lithium iron cobalt oxide Li6Fe5CoO12 (C2/m)
functional: DFT (r2SCAN)
maximum site-projected spin moment: 4.110 μ_B

WS3 (Pm-3m)
functional: DFT (PBE)
cell volume per atom: 26 Å³ per atom

Sn2GeSi3N8 (Pm)
functional: SevenNet-l3i5 (machine-learned potential)
wavenumber of the lowest-lying optical phonon at the Brillouin zone centre (negative if imaginary): 81.87 1/cm

Ti3AlN4 (R-3m)
functional: rVV10
computed bandgap energy: 0.0 eV

Zr2AlC MAX phase (P63/mmc), -1% biaxial strain in the (0001) plane
functional: DFT (LDA)
computed bandgap energy: 0.0 eV

copper bismuth telluride CuBiTe2 (R3m)
functional: PET-MAD-S 1.6 (machine-learned potential)
cell volume per atom: 33 Å³ per atom

Cd1 Mg1 S1 Se1 (Pmm2), +1% uniaxial deformation along [010], cell otherwise fixed
functional: CHGNet 0.3.0 (machine-learned potential)
energy relative to the unstrained structure: 0.500 meV per atom
uniaxial stress (tension positive): 0.594 GPa

WSSe (P-6m2)
functional: r2SCAN+rVV10
computed bandgap energy: 0.9 eV
lab value: WSSe (P3m1): optical gap 1.84 eV (film, 1 layer, photoluminescence band centre)